formula; space group; system; method; remark; result; observed
YNaCs2F6; Fm-3m, #225; S substitutional on F, S doping level: 8.33%; PBEsol; -; "net spin moment of the cell 1 μB; largest spin moment on one atom 0.445 μB"; -
α-quartz SiO2 (0001); P3_221, #154; 9.2 Å thick; PBEsol; -; calculated band gap 3.61 eV; bulk SiO2 (quartz, P3121): band gap 9.0 eV (approximate)
Ga2InPAs2; P3m1, #156; Mg substitutional on Ga (next to 1 As and 3 P), 1 out of 8; PET-OMat-S (machine-learned potential); -; substitution energy -0.21 eV; -
MoS2; -; neutral Mo vacancy in a sheet, 36-atom cell, Mo-rich; MACE-MPA-0 (machine-learned potential); -; formation energy 5.10 eV; -
Mo3NbS8; Pmm2, #25; P substitutional on S (site 1 of 4), 1 out of 16; PET-OMat-S (machine-learned potential); doubtful: it includes the strain energy of another functional's geometry; substitution energy 1.73 eV; -
TaGaO4; Pmc2_1, #26; -; PBE; -; volume 12.6 Å³/atom; -
GaInPAs (0 1 0); Cm, #8; 6.2 Å thick; HSE06@PBE; -; calculated band gap 1.60 eV; -
zinc-blende CdTe; F-43m, #216; -; PET-MAD-S 1.6 (machine-learned potential); -; volume 35.2 Å³/atom; volume 34.01 Å³/atom (diffraction)
Ag3KSe2 (1 0 0); C2/m, #12; 7.5 Å thick; PBE; -; surface energy 0.34 J/m2; -
HgZnCd4Mg2Te8; Imm2, #44; -; PBE; -; volume 35.0 Å³/atom; -
SnGeSi2O8; C2, #5; -; PBEsol; -; "calculated widest gap near the Fermi level 3.404 eV; calculated gap between filled and empty levels 3.404 eV"; -
ZnO; -; (100) surface slab, ~11 Å thick, outermost Zn replaced by Mg; PBEsol; -; electron affinity 3.89 eV; -
CoIrGeSi (1 0 0); P2_1, #4; 9.3 Å thick; PBE; -; surface energy 1.53 J/m2; -
MnO; R-3m, #166; -; AM05; -; largest spin moment on one atom 4.029 μB; ordered moment 4.7 μB (NaCl type, rhombohedrally distorted, for Mn)
InPd5As; P4/mmm, #123; -; PBEsol; -; "lattice constant a 3.987 Å; lattice constant c 6.970 Å"; a = 3.966, c = 6.931 Å (tetragonal)
Nb4TaN5; Amm2, #38; -; r²SCAN; -; "lattice constant a 2.879 Å; lattice constant b 2.951 Å; lattice constant c 25.55 Å"; -
RbCs3F4; Pm-3m, #221; neutral missing F atom (next to 4 Cs and 2 Rb), 32-atom host supercell, chemical potentials taken from the elemental phases; r2SCAN+D3(BJ); -; formation energy 6.33 eV; -
WTaS4; P-6m2, #187; vanadium substitutional on Ta, 1 out of 4; PBE; -; "density of states within about 0.4 eV of the Fermi level 0.302 states/eV per atom; spin polarisation near the Fermi level -7.14 %; net spin moment of the cell 1.608 μB; largest spin moment on one atom 1.181 μB"; -
GeSi9; Cm, #8; neutral Si self-interstitial, calculated in a cell of 30 atoms; LDA; -; "calculated widest gap near the Fermi level 0.369 eV; calculated gap between filled and empty levels 0.000 eV"; -
CuAgCo2 (0 1 0); Cm, #8; 5.2 Å thick; PBEsol; -; "mean distance to the nearest neighbour 2.360 Å; distance between the film's outermost nuclei 4.206 Å; shortest distance between two atoms 2.255 Å"; -
GeSi6; Cm, #8; As substitutional on Ge (site 2 of 2), 1 out of 6; r²SCAN; -; substitution energy 0.59 eV; -
Ga3In2PAs4 (1 0 0); I-4m2, #119; 6.1 Å thick; TPSS; -; electron affinity 4.66 eV; -
rutile TiO2 (0 0 1); -; 7.4 Å thick; HSE06; -; calculated smallest direct gap 3.222 eV; bulk TiO2 (rutile, P42/mnm): smallest direct gap 3.2 eV
TaNbC2; R-3m; (11-20) surface, 6.3 Å film; r2SCAN+SOC; doubtful; density of states within about 0.2 eV of the Fermi level 0.419 states/eV per atom; -
BaCd2SbBi; P3m1, #156; -; SevenNet-l3i5 (machine-learned potential); -; "shear modulus (Hill average) 7.16 GPa; Young's modulus (Hill average) 19.79 GPa; elastic constant C11 39.58 GPa; elastic constant C12 20.87 GPa; elastic constant C13 23.11 GPa; elastic constant C33 41.02 GPa"; -
AlIn2PAs2 (0 1 0); Cm, #8; 4.1 Å thick; RPBE; doubtful: it includes the strain energy of another functional's geometry; surface energy 0.36 J/m2; -
Al2TeSe; -; As substitutional on Te (site 3 of 3) in a sheet, As doping level: 16.7%; PBE; -; "net spin moment of the cell 1 μB; largest spin moment on one atom 0.214 μB"; -
beta-PbO; -; free-standing 2D crystal, 3-layer; r2SCAN+D3(BJ); -; cleavage energy 0.36 J/m2; -
2H-TaS2; P63/mmc; sheet, 2 layers; LDA; -; cleavage energy 0.28 J/m2; -
NiCo (11-20); R-3m, #166; 3.7 Å thick; r2SCAN+rVV10; doubtful: it includes the strain energy of another functional's geometry; surface energy 2.79 J/m2; -
rock-salt LaSe (0 0 1); -; 9.2 Å thick; PBE; -; "mean distance to the nearest neighbour 2.967 Å; distance between the film's outermost nuclei 6.426 Å; shortest distance between two atoms 2.868 Å"; -
GaScAl2Mg6O12; Pm, #6; -; PBEsol; -; electron effective mass 0.35 m_e; -